Q: What does r2SCAN meta-GGA give for Sc$_{2}$MgFe (space group P4/mmm)?
A: The Curie temp. is 801 K, the molecular-field ordering temperature is 1130 K, the Weiss temperature is 1130 K and the spin wave (SW) bandwidth W$_{SW}$ is 458 meV.

Task: estimate the r2SCAN meta-GGA result for TiW (space group Fd$\bar{3}$m).
Answer: Curie temp. 166 K

Q: What does r2SCAN meta-GGA give for Sr$_{3}$ScHf$_{2}$O$_{9}$ (space group P$\bar{3}$m1)?
A: The Curie temp. is 70 K, the spin-wave stiffness is 427 meV Å² and the exchange stiffness constant is 0.79 pJ/m.

Q: What does r2SCAN meta-GGA give for YFeIrO$_{6}$ (space group P$\bar{3}$1c)?
A: The Curie temp. is 191 K, the molecular-field ordering temperature is 301 K, the Weiss temperature is -382 K, the spin wave (SW) bandwidth W$_{SW}$ is 49 meV, the spin-wave stiffness is 243 meV Å² and the exchange stiffness constant is 1.9 pJ/m.

Task: estimate the r2SCAN meta-GGA result for Ta$_{2}$Co$_{3}$Rh$_{3}$ (space group Pmmm).
Answer: Curie temp. 333 K

Task: estimate the r2SCAN meta-GGA result for V12Cr (space group R-3m).
Answer: Curie temp. 364 K

Q: What does r2SCAN meta-GGA give for Hf$_{4}$CrZn$_{3}$ (space group P4/mmm)?
A: The Curie temp. is 346 K, the molecular-field ordering temperature is 609 K, the Weiss temperature is 609 K and the spin wave (SW) bandwidth W$_{SW}$ is 433 meV.

Q: What does r2SCAN meta-GGA give for Sr3AlTi2O9 (space group P-3m1)?
A: The Curie temp. is 40 K.

Task: estimate the r2SCAN meta-GGA result for Sc$_{8}$RhZn$_{2}$ (space group C2/m).
Answer: Curie temp. 57 K

Q: What does r2SCAN meta-GGA give for VMoCo$_{6}$ (space group P4/mmm)?
A: The Curie temp. is 283 K, the spin-wave stiffness is 195 meV Å² and the exchange stiffness constant is 2.4 pJ/m.

Task: estimate the r2SCAN meta-GGA result for Rb$_{2}$IrBr$_{5}$Cl (space group I4mm).
Answer: Curie temp. 136 K, molecular-field ordering temperature 178 K and Weiss temperature 178 K

Task: estimate the r2SCAN meta-GGA result for Ni$_{5}$CoSe$_{8}$ (space group F$\bar{4}$3m).
Answer: Curie temp. 572 K, molecular-field ordering temperature 655 K, Weiss temperature 655 K and spin wave (SW) bandwidth W$_{SW}$ 244 meV

Q: What does r2SCAN+U give for rock salt europium sulfide?
A: The Curie temp. is 31 K, the molecular-field ordering temperature is 42 K, the Weiss temperature is 42 K, the spin wave (SW) bandwidth W$_{SW}$ is 5.3 meV, the spin-wave stiffness is 6.8 meV Å² and the exchange stiffness constant is 0.38 pJ/m.
Experiment gives EuS (Fm-3m) a Curie temperature of 16.3 K (specific heat) and a Curie-Weiss temperature of 19 K.

Task: estimate the r2SCAN meta-GGA result for CoZn$_{7}$ (space group Fm$\bar{3}$m).
Answer: Curie temp. 296 K, molecular-field ordering temperature 483 K, Weiss temperature 483 K and spin wave (SW) bandwidth W$_{SW}$ 322 meV

Task: estimate the r2SCAN+U result for K2EuBr4 (space group Pbam).
Answer: Curie temp. 0.34 K, molecular-field ordering temperature 0.68 K, Weiss temperature 0.68 K, spin wave (SW) bandwidth W$_{SW}$ 0.11 meV, spin-wave stiffness 0.18 meV Å² and exchange stiffness constant 0.00 pJ/m

Q: What does r2SCAN meta-GGA give for CaCu3Ga2Ru2O12 (space group C2/m)?
A: The Curie temp. is 318 K, the molecular-field ordering temperature is 455 K, the Weiss temperature is -227 K, the spin wave (SW) bandwidth W$_{SW}$ is 406 meV, the spin-wave stiffness is 823 meV Å² and the exchange stiffness constant is 4.9 pJ/m.

Q: What does r2SCAN meta-GGA give for ZrV$_{2}$Mn$_{3}$ (space group P4/mmm) (remark: may be wrong, to judge by measurements)?
A: The Curie temp. is 2540 K, the molecular-field ordering temperature is 3520 K, the Weiss temperature is -4600 K, the spin wave (SW) bandwidth W$_{SW}$ is 844 meV, the spin-wave stiffness is 3330 meV Å² and the exchange stiffness constant is 51 pJ/m.

Q: What does r2SCAN meta-GGA give for BaMnRuO6 (space group P312)?
A: The Curie temp. is 106 K, the molecular-field ordering temperature is 265 K, the Weiss temperature is -158 K and the spin wave (SW) bandwidth W$_{SW}$ is 73 meV.

Q: What does r2SCAN meta-GGA give for TiVIrAl (space group F$\bar{4}$3m)?
A: The Curie temp. is 440 K, the molecular-field ordering temperature is 603 K, the Weiss temperature is 603 K, the spin-wave stiffness is 279 meV Å² and the exchange stiffness constant is 5.8 pJ/m.

Q: What does r2SCAN meta-GGA give for Sr$_{4}$Ta$_{3}$VO$_{12}$ (space group Im$\bar{3}$m)?
A: The Curie temp. is 327 K, the molecular-field ordering temperature is 408 K and the Weiss temperature is 408 K.

Task: estimate the r2SCAN meta-GGA result for La$_{8}$Co$_{4}$In (space group C2/m).
Answer: Curie temp. 105 K and spin wave (SW) bandwidth W$_{SW}$ 221 meV

Q: What does r2SCAN meta-GGA give for CaTi2S4 (space group C2/m)?
A: The Curie temp. is 135 K.

Task: estimate the r2SCAN+U+rVV10 result for Rb$_{4}$NiSbCl$_{12}$ (space group Cmmm).
Answer: Curie temp. 42 K, molecular-field ordering temperature 90 K, spin wave (SW) bandwidth W$_{SW}$ 97 meV, spin-wave stiffness 126 meV Å² and exchange stiffness constant 0.11 pJ/m

Q: What does r2SCAN meta-GGA give for ScTi$_{2}$In (space group Ama2)?
A: The Curie temp. is 387 K, the molecular-field ordering temperature is 619 K and the Weiss temperature is 471 K.